DFT results

According to HSE06 hybrid DFT, tetragonal TiCl2F (space group No. 131) has a calculated least direct gap of 2.86 eV.

According to HSE06 hybrid DFT, cubic LiTiIrSn (space group No. 216) has a calculated least direct gap of 2.17 eV.

According to r²SCAN+U, orthorhombic LiCo2AlO4 (space group No. 31) has a calculated least direct gap of 2.91 eV.

According to HSE06 hybrid DFT, RbSmO2 (space group R-3m) (remark: 4f levels left out) has a calculated least direct gap of 5.02 eV.

According to r²SCAN+U, monoclinic K3NiF6 (space group No. 12) has a calculated least direct gap of 1.27 eV.

At the HSE06 hybrid DFT level, LiCa2SiN3 (space group C2/m) shows a calculated least direct gap of 3.98 eV, a density of 2.99 g/cm³ and an energy above competing phases of 31 meV/atom.

According to r²SCANh, Ac2SeF4 (space group P4mm) has a calculated least direct gap of 3.59 eV, a density of 6.93 g/cm³ and an energy above competing phases of 218 meV/atom.

At the r²SCANh level, triclinic FeAu(CO3)2 (space group No. 2) shows a calculated least direct gap of 1.89 eV and a density of 5.22 g/cm³.

At the r²SCAN+U level, monoclinic U2O5 (space group No. 8) shows a calculated least direct gap of 1.00 eV.

At the HSEsol level, monoclinic CuCdBS3 (space group No. 9) shows a calculated least direct gap of 2.46 eV, a density of 4.65 g/cm³ and an energy above competing phases of 67 meV/atom.

According to r2SCAN meta-GGA, monoclinic TlCrBr3 (space group No. 15) has a calculated least direct gap of 1.06 eV.

According to HSE06 hybrid DFT, SrAs2O6 (space group P63/mcm) has a calculated least direct gap of 5.83 eV.

At the HSE06 hybrid DFT level, trigonal Y2GeI2 (space group No. 164) shows a calculated least direct gap of 0.99 eV.

According to HSE06 hybrid DFT, tetragonal AcAlF6 (space group No. 129) has a calculated least direct gap of 7.52 eV.

According to r²SCAN+rVV10, rock-salt RbI (space group No. 225) has a calculated least direct gap of 4.43 eV. As measured, it has a band gap of 6.1 eV (rocksalt).

At the r²SCANh level, NaAsTe2 (space group Cc) shows a calculated least direct gap of 1.62 eV and a density of 4.48 g/cm³.